1. C15 Ir2Y (Fd-3m): MACE-MPA-0 (machine-learned potential) (remark: without LO-TO splitting) ω_max(Γ) 219 cm⁻¹
2. L10 NiZn, uniaxial [110] strain of -0.5%: optB88-vdW (remark: without LO-TO splitting) ω_max(Γ) 257 cm⁻¹
3. NbTa (Cmmm), at the lattice parameters of TaW: PBE (remark: without LO-TO splitting) ω_max(Γ) 185 cm⁻¹
4. h-MgO (P63/mmc), +2.25% uniaxial strain along [0001]: PBE (remark: without LO-TO splitting) ω_max(Γ) 502 cm⁻¹; vs experiment: unstrained MgO (rocksalt, Fm-3m): highest zone-centre phonon = 396.5 cm⁻¹ (single crystal, 295 K, infrared reflectance)
5. MgZnO2 (P3m1), +3% shear strain between [1-100] and [11-20]: rigid-ion Morse (force field) (remark: without LO-TO splitting) ω_max(Γ) 637 cm⁻¹
6. Ba2O6ScTa (Pmm2): MACE-MPA-0 (machine-learned potential) (remark: without LO-TO splitting) ω_max(Γ) 734 cm⁻¹
7. LaAl3O6 (R3): PBE (remark: without LO-TO splitting) ω_max(Γ) 724 cm⁻¹
8. rocksalt BiSc: r²SCAN (remark: without LO-TO splitting) ω_max(Γ) 189 cm⁻¹
9. Sc2ZnO4 (Fd-3m): MACE-MPA-0 (machine-learned potential) (remark: without LO-TO splitting) ω_max(Γ) 603 cm⁻¹
10. As2GaIn (P3m1), at the lattice parameters of InGaSb2: r²SCAN (remark: without LO-TO splitting) ω_max(Γ) 181 cm⁻¹
11. CdHgSe2 (P-4m2), (001) in-plane biaxial strain of +0.5%: WC (remark: without LO-TO splitting) ω_max(Γ) 188 cm⁻¹
12. Ge5N8Si (F-43m): PET-MAD-S 1.6 (machine-learned potential) (remark: without LO-TO splitting) ω_max(Γ) 882 cm⁻¹
13. GeSi (R-3m): GFN1-xTB (tight binding) (remark: without LO-TO splitting) ω_max(Γ) 389 cm⁻¹; vs experiment: Si0.5Ge0.5 (diamond-type random alloy, Fd-3m): highest zone-centre phonon = 490 cm⁻¹ (film, 300 K, Raman scattering)
14. BInPSb (R3m): r²SCAN (remark: without LO-TO splitting) ω_max(Γ) 681 cm⁻¹
15. CN2NbZr2 (I4mm): MACE-MPA-0 (machine-learned potential) (remark: without LO-TO splitting) ω_max(Γ) 518 cm⁻¹
16. TaNbC2 (R-3m), at 1.5 GPa: PBEsol (remark: without LO-TO splitting) ω_max(Γ) 679 cm⁻¹
17. Ga4Na (I4/mmm), (001) in-plane biaxial strain of -3.6%: PBE (remark: without LO-TO splitting) ω_max(Γ) 236 cm⁻¹
18. 1T-PtS2, at the lattice parameters of PtSe2: rev-vdW-DF2 (remark: without LO-TO splitting) ω_max(Γ) 299 cm⁻¹; vs experiment: PtS2 (P-3m1): highest zone-centre phonon = 343 cm⁻¹ (film, Raman)
19. rocksalt CTa: PBEsol (remark: without LO-TO splitting) ω_max(Γ) 561 cm⁻¹
20. KNa2PS4 (I-42m): PBE (remark: without LO-TO splitting) ω_max(Γ) 515 cm⁻¹
21. cubic NNb, at p = 12 GPa: rVV10 (remark: without LO-TO splitting) ω_max(Γ) 409 cm⁻¹
22. BiClTe (P63mc): PBE+D3(BJ) (remark: without LO-TO splitting) ω_max(Γ) 194 cm⁻¹
23. O4SiTi (I-4): MACE-MPA-0 (machine-learned potential) (remark: without LO-TO splitting) ω_max(Γ) 963 cm⁻¹
24. AlGaSb2 (C2/m): PET-OMAD-S (machine-learned potential) (remark: without LO-TO splitting) ω_max(Γ) 259 cm⁻¹